Computed values

| Formula | Space group | System | Functional | Calculated electronic band gap [eV] | experiment |
|---|---|---|---|---|---|
| Janus SnSSe | P3m1 | sheet, 3 layers | HSE06@PBE | 1.26 | SnSSe (alloy, P-3m1): band gap = 1.59 eV (nanostructure, diffuse reflectance) |